Calculated properties

When ZnGa₂S₄ (R3̄m, #166) is calculated with PBE+D3(BJ), the mass per unit volume is 3.934 g/cm^3, the average nearest-neighbor distance is 2.281 angstrom, the lattice parameter a is 3.669 angstrom, the lattice parameter c is 36.19 angstrom and the minimum distance from Ga to any other atom is 2.197 angstrom. Measurements on ZnGa2S4 (phase not stated) find a density of 3.8 g/cm³ (structure assignment uncertain). We ran PBE on zinc-blende ZnSe and found that its mass per unit volume is 5.089 g/cm^3, its average nearest-neighbor distance is 2.482 angstrom, its lattice parameter a is 5.733 angstrom and its mean Se-site bond distance (CN = 4) is 2.482 angstrom. Experimentally, it has a density of 5.27 g/cm³ (300 K) and a = 5.668 Å (sphalerite, 298 K). We ran PBE on NiAs-type TiAs (P63/mmc) and found that its mass per unit volume is 5.738 g/cm^3, its average nearest-neighbor distance is 2.610 angstrom, its lattice parameter a is 3.661 angstrom, its lattice parameter c is 6.123 angstrom and its mean Ti-site bond distance (CN = 8) is 2.723 angstrom. Measurements on it find a = 3.64, c = 6.15 Å (β, NiAs type). When Ba₂SrHf₃O₉ (P4/mmm, #123) is calculated with r2SCAN, the mass per unit volume is 8.102 g/cm^3, the average nearest-neighbor distance is 2.236 angstrom, the lattice parameter a is 4.144 angstrom, the lattice parameter c is 12.43 angstrom and the mean Hf-site bond distance (CN = 6) is 2.072 angstrom. When SnPbSSe (R3m) is calculated with r2SCAN, the mass per unit volume is 6.725 g/cm^3, the average nearest-neighbor distance is 2.965 angstrom, the lattice parameter a is 4.240 angstrom, the lattice parameter c is 20.79 angstrom and the mean Pb-site bond distance (CN = 6) is 3.034 angstrom. We ran PBEsol on Mn₃ZnC (Pm3̄m, #221) (AFM, alternating (111) planes) and found that its mass per unit volume is 7.470 g/cm^3 and its average nearest-neighbor distance is 2.040 angstrom. When austenitic Ni₂MnGa (biaxial ε_∥ = -1%, (001) plane) is calculated with PBE, the mass per unit volume is 8.199 g/cm^3, the average nearest-neighbor distance is 2.516 angstrom, the min. Ga–1NN distance is 2.516 angstrom, the largest Ga–ligand distance in the first coordination shell is 2.516 angstrom and the ε_zz (z normal to the (001) plane) is 2.087 %. Experimentally, unstrained Ni2MnGa (L21, Fm-3m) has a density of 8.13 g/cm³ (powder, X-ray density from cell 5.825 A, X-ray diffraction). When B2 NiMn is calculated with PBEsol, the mass per unit volume is 8.002 g/cm^3, the average nearest-neighbor distance is 2.483 angstrom, the lattice parameter a is 2.868 angstrom and the mean Mn-site bond distance (CN = 8) is 2.483 angstrom. When it is measured, a = 2.97 Å (β, cubic, powder, precipitate isolated from aged Fe-Ni-Mn martensite, X-ray diffraction). When CuAl₃ (Pm3̄m, #221) is calculated with r2SCAN, the mass per unit volume is 4.087 g/cm^3, the average nearest-neighbor distance is 2.748 angstrom, the lattice parameter a is 3.887 angstrom and the minimum distance from Cu to any other atom is 2.748 angstrom. We ran r2SCAN on TaGe (F4̄3m, #216) and found that its mass per unit volume is 8.570 g/cm^3, its average nearest-neighbor distance is 2.518 angstrom, its lattice parameter a is 5.814 angstrom and its mean Ta-site bond distance (CN = 4) is 2.518 angstrom. We ran PBEsol on In₂Pb (Fm3̄m, #225) and found that its mass per unit volume is 7.613 g/cm^3, its average nearest-neighbor distance is 3.139 angstrom, its lattice parameter a is 7.250 angstrom and its mean In-site bond distance (CN = 4) is 3.139 angstrom. We ran PBE+D3(BJ) on Sn₃GeS₈ (P2/m, #10) and found that its mass per unit volume is 4.358 g/cm^3, its average nearest-neighbor distance is 2.513 angstrom, its lattice parameter a is 8.495 angstrom, its b-axis lattice constant is 3.606 angstrom, its lattice parameter c is 8.547 angstrom and its interaxial angle β in the conventional cell is 94.26 degrees. We ran PBEsol on β-Si₃N₄ (P6₃/m, #176) (P63 starting geometry) and found that its mass per unit volume is 3.177 g/cm^3, its average nearest-neighbor distance is 1.737 angstrom, its lattice parameter a is 7.627 angstrom, its lattice parameter c is 2.911 angstrom and its minimum distance from Si to any other atom is 1.734 angstrom. In experiments on it, the density is 3.2 g/cm³ (β, whisker) and a = 7.602, c = 2.906 Å (150 K, diffraction). We ran PBE on ZB GaAs (biaxial ε_∥ = -1.5%, (001) plane) and found that its mass per unit volume is 5.152 g/cm^3, its average nearest-neighbor distance is 2.474 angstrom, its min. As–1NN distance is 2.474 angstrom, its largest As–ligand distance in the first coordination shell is 2.474 angstrom and its ε_zz (z normal to the (001) plane) is 1.252 %. When unstrained GaAs (cubic, F-43m) is measured, the density is 5.31 g/cm³ (298 K). We ran LDA on TiSi₃O₈ (C2, #5) and found that its mass per unit volume is 2.183 g/cm^3, its average nearest-neighbor distance is 1.625 angstrom, its b-axis lattice constant is 7.508 angstrom, its interaxial angle β in the conventional cell is 90.00 degrees and its mean Ti-site bond distance (CN = 4) is 1.789 angstrom. We ran PBEsol on SrZrC₄ (C2/m, #12) and found that its mass per unit volume is 4.580 g/cm^3, its average nearest-neighbor distance is 1.690 angstrom, its lattice parameter a is 7.303 angstrom, its b-axis lattice constant is 3.561 angstrom, its lattice parameter c is 7.170 angstrom and its interaxial angle β in the conventional cell is 118.1 degrees. We ran PBEsol on V2WTi (Fm-3m) and found that its mass per unit volume is 9.677 g/cm^3, its average nearest-neighbor distance is 2.649 angstrom, its lattice parameter a is 6.118 angstrom and its mean Ti-site bond distance (CN = 8) is 2.649 angstrom. We ran PBEsol on PdIn2Zn (Pmm2) and found that its mass per unit volume is 9.104 g/cm^3, its average nearest-neighbor distance is 2.756 angstrom, its lattice parameter a is 3.267 angstrom, its b-axis lattice constant is 4.357 angstrom, its lattice parameter c is 5.144 angstrom and its mean In-site bond distance (CN = 12) is 2.999 angstrom. When B1 InN is calculated with PBEsol, the mass per unit volume is 8.563 g/cm^3, the average nearest-neighbor distance is 2.320 angstrom, the lattice parameter a is 4.640 angstrom and the mean In-site bond distance (CN = 6) is 2.320 angstrom. Measurements on InN (wurtzite, P63mc) find a density of 6.88 g/cm³ (300 K). We ran PBE on MnGe₂ (I4/mcm, #140) and found that its mass per unit volume is 7.488 g/cm^3, its average nearest-neighbor distance is 2.549 angstrom, its lattice parameter a is 5.952 angstrom, its lattice parameter c is 5.012 angstrom and its mean Ge-site bond distance (CN = 15) is 2.936 angstrom. When rock-salt SiC (Fm3̄m, #225) is calculated with PBEsol, the mass per unit volume is 4.062 g/cm^3, the average nearest-neighbor distance is 2.016 angstrom, the lattice parameter a is 4.032 angstrom and the minimum distance from Si to any other atom is 2.016 angstrom. Experimentally, SiC (mixed 4H and 6H, P63mc) has a density of 3.21 g/cm³ (ceramic, sintered with 1.5 wt% C added, about 0.6 wt% O in powder). When CsCuI₃ (P6₃/mmc, #194) is calculated with PBE, the mass per unit volume is 4.922 g/cm^3, the average nearest-neighbor distance is 3.072 angstrom, the lattice parameter a is 8.015 angstrom, the lattice parameter c is 7.001 angstrom and the mean I-site bond distance (CN = 2) is 2.838 angstrom. When BaSrTi₂O₆ (Fm3̄m, #225) (biaxial ε_∥ = -1.2%, (110) plane) is calculated with LDA, the mass per unit volume is 5.902 g/cm^3, the average nearest-neighbor distance is 2.097 angstrom, the min. Ti–1NN distance is 1.929 angstrom, the largest Ti–ligand distance in the first coordination shell is 1.949 angstrom and the ε_zz (z normal to the (110) plane) is 0.769 %. We ran PBEsol on Ag5InSbO6 (P312) and found that its mass per unit volume is 8.003 g/cm^3, its average nearest-neighbor distance is 2.124 angstrom, its lattice parameter a is 5.680 angstrom, its lattice parameter c is 6.475 angstrom and its mean Sb-site bond distance (CN = 6) is 2.038 angstrom.